First-principles data

crystal	space group	system	functional	remark	result	experiment
Sn7C6Si	R3m	-	GGA-PBEsol	-	DOS near E_F (about ±0.4 eV) 0.285 states/eV per atom	-
Na6CrFeSi2C2O14	Pm	-	r²SCAN	not the ground state	net spin moment 0.3 μB/atom	-
C12H4I4O2S4	P-1	-	MACE-MPA-0+D3(BJ) (machine-learned potential)	doubtful: it relaxed to a cell whose proportions differ from the given one's by over 8%	mean atomic volume 17 Å^3/atom	volume = 17.76 Å³/atom (300 K, diffraction)
Rh-Pd-Pt compound Rh2Pd3Pt3	C222	-	GGA-PBEsol	-	DOS near E_F (about ±0.2 eV) 1.892 states/eV per atom	-
Co2Ga2Ge	P-3m1	-	BLYP	-	calculated energy gap 0.0 eV	-
BAl2N2As	P3m1	-	r²SCAN	-	formation energy per atom -1.0 eV/atom	-
CuGaSnSe4 (copper gallium tin selenide)	I-4	(001) biaxial strain, ε = +2%	r²SCAN	-	E_strain 3.146 meV/atom; average of the two in-plane principal stresses (tension taken as positive) 1.004 GPa	-
Zr3TiO8 (zirconium titanium oxide)	P-43m	-	GGA-PBEsol	-	bulk modulus B_0 226 GPa	-
Nb	Fd-3m	-	AM05	-	DOS near E_F (about ±0.2 eV) 0.984 states/eV per atom	-
Co3PdTe8 (cobalt palladium telluride)	C2/m	-	HSE	-	DOS near E_F (about ±0.4 eV) 0.303 states/eV per atom	-
SrCaMo2O8 (strontium calcium molybdenum oxide)	I-4	-	GGA-PBEsol	-	calculated smallest direct gap 3.518 eV	-
Co3Pd2Ni3	P3m1	-	r²SCAN	-	DOS near E_F (about ±0.2 eV) 0.984 states/eV per atom; spin polarization ratio near the Fermi energy -70.86 %; largest local spin magnetic moment μ_spin 2.036 μB	-
ZrMoSnS6	Cm	-	rev-vdW-DF2	-	calculated energy gap 0.0 eV	-
HfZr4N5 (hafnium zirconium nitride)	I4/mmm	(001) biaxial strain, ε = +1.2%	EV93	-	DOS near E_F (about ±0.2 eV) 0.343 states/eV per atom	-
MnFe2Si (manganese iron silicide)	Fm-3m	(001) biaxial strain, ε = +1%	DFT-LDA	-	mean atomic volume 10 Å^3/atom	unstrained MnFe2Si (Fm-3m): volume = 10.92 Å³/atom (diffraction)
Sc6PtSe2 (scandium platinum selenide)	P-62m	-	PET-OMAD-S (machine-learned potential)	-	mean atomic volume 20 Å^3/atom	-